First-principles data

compound	space group	system	functional	remark	result	experiment
In3GaP3Sb	Pmm2	shear strain of +3.38% between the [001] and [100] directions	WC	-	energy relative to the unstrained structure 3.606 meV atom⁻¹; shear component of the stress tensor 1.292 GPa	-
BaCaZr2O6	Amm2	on the lattice of BaCaTi2O6	DFT (PBEsol)	-	mean nearest-neighbour (NN) spacing 2.041 angstrom; average distance from the Zr site to its 6 nearest neighbors 1.975 angstrom	-
WO3	Pm-3m	(001)-plane biaxial strain: +0.5%	DFT (PBE)	-	minimum optical phonon frequency ω_min at the Γ point (imaginary modes negative) -303.7 cm⁻¹	-
Hf3SnO8	P-4m2	6 GPa	DFT (PBEsol)	-	effective mass of electrons 0.44 m_0	-
InAlNSb	P3m1	-	DFT-LDA	doubtful	mean Fermi speed 3.984 10⁵ m/s	-
GeHf3O8	R3m	-	DFT (PBEsol)	-	ΔHf -2.90 eV atom⁻¹	-
hexagonal Na3Sb	P63/mmc	+1.2% biaxial strain in the (11-20) plane	SevenNet-l3i5 (machine-learned potential)	-	minimum optical phonon frequency ω_min at the Γ point (imaginary modes negative) 39.03 cm⁻¹	-
LiGaHf2O6	P4/mmm	lattice fixed to that of LiGaTi2O6	DFT (r2SCAN)	-	computed band gap 0.00 eV	-
NbCo3	Pm-3m	lattice fixed to that of NbRu3	DFT (PBEsol)	-	density of states N(E) averaged over approximately EF ± 0.2 eV 1.016 states/eV per atom; mean Fermi speed 2.103 10⁵ m/s; spin polarization around the Fermi energy -86.71 %; arithmetic mean of the Voigt and Reuss shear moduli 56.57 GPa; Hill-averaged Young's modulus 138.3 GPa; c11 127.5 GPa	-
Hf2ZrTaO8	Amm2	[010] axis strained uniaxially by -1.5%	DFT (PBEsol)	-	energy relative to the unstrained structure 1.772 meV atom⁻¹; σ_uniaxial (tensile > 0) -3.395 GPa	-
matlockite-type BaFBr	P4/nmm	[110] axis strained uniaxially by -2.4%	PET-OMat-S (machine-learned potential)	-	volume per atom 26.3 A^3/atom	unstrained BaFBr (P4/nmm): volume = 25.20 Å³/atom (diffraction)
Fe	Im-3m	-	DFT-LDA	-	density of states N(E) averaged over approximately EF ± 0.2 eV 1.044 states/eV per atom; mean Fermi speed 4.201 10⁵ m/s; spin polarization around the Fermi energy 30.16 %; arithmetic mean of the Voigt and Reuss shear moduli 115.8 GPa; Hill-averaged Young's modulus 300.5 GPa; c11 351.6 GPa	shear modulus = 82 GPa (polycrystal, electrolytic), Young's modulus = 205 GPa (polycrystal, mean of compiled measurements), C11 = 230 GPa (α, single crystal, 298 K)